Computed values

WTaTi in P3m1, (11-20)-oriented surface, 6.8 Å film | vdW-DF | near-Fermi-level density of states (DOS, window half-width ≈ 0.2 eV) 1.276 states/eV per atom
Cu2SrSi2 in I4/mmm, Pt_Cu, 1 in 10 | DFT-LDA | near-Fermi-level density of states (DOS, window half-width ≈ 0.4 eV) 0.359 states/eV per atom
AlGa2InS6 in C2/c, (001)-oriented surface, 12.4 Å film | r2SCAN+SOC | electron affinity χ 4.68 eV
C40 TaGe2 | PET-MAD-S 1.6 (machine-learned potential) | V/N 15.9 Å3/atom [measured: volume 15.79 Å³/atom (diffraction)]
NiRu5Nb4 in C2/m, (110)-oriented surface, 8.0 Å film | r²SCAN | mean NN distance 2.510 angstrom | separation of the film's two opposite outermost atomic planes 6.864 angstrom | min. internuclear distance 2.374 angstrom
Sn3Pb4S4Se3 in Cm, neutral Vac_Sn (site 3 of 3), 42-atom cell, from the pure elements | r²SCAN | formation energy E_f 0.77 eV
Cu2AuLa in R3m, (11-20)-oriented surface, 8.6 Å film | HSE | calculated VBM–CBM gap 0.00 eV
Ga2BAs3 in I-4m2, (100)-oriented surface, 3.8 Å film | HISS | calculated smallest valence-to-conduction band gap at the same k-point 2.269 eV
Ti2Fe in I4/mmm, (110) surface, 10.4 Å film | rMS-RPBEl (remark: doubtful: it includes the strain energy of another functional's geometry) | surface energy γ 2.10 J/m2
ScSe in P-6m2, (11-20)-oriented surface, 16.3 Å film | HSE | WF 3.18 eV
ZnMg2Te3 in Cc, (010)-oriented surface, 6.7 Å film | HSE | calculated VBM–CBM gap 2.83 eV
Zn3AuPt2 in P4/mmm | GGA-PBEsol (remark: without LO-TO splitting) | top zone-centre optical mode 213 cm-1
Sn3GaCuO8 in Cm, neutral Vac_Sn (site 2 of 2), 26-atom cell | OFR2 | near-Fermi-level density of states (DOS, window half-width ≈ 0.4 eV) 0.352 states/eV per atom
Ti4NiZn in P4/mmm | GGA-PBEsol | second-order elastic constant C33 151.3 GPa | second-order elastic constant C44 88.18 GPa | Poisson's ratio (Voigt–Reuss–Hill average) 0.323 | polycrystalline longitudinal sound velocity 5.979 km s⁻¹ | transverse acoustic velocity vT in polycrystalline form 3.060 km s⁻¹ | Debye temperature (elastic) 414.8 K
Ga4P3Sb in I-42m | HSE | calculated smallest valence-to-conduction band gap at the same k-point 1.625 eV
hexagonal ZrP | v2-sregTM | near-Fermi-level density of states (DOS, window half-width ≈ 0.4 eV) 0.310 states/eV per atom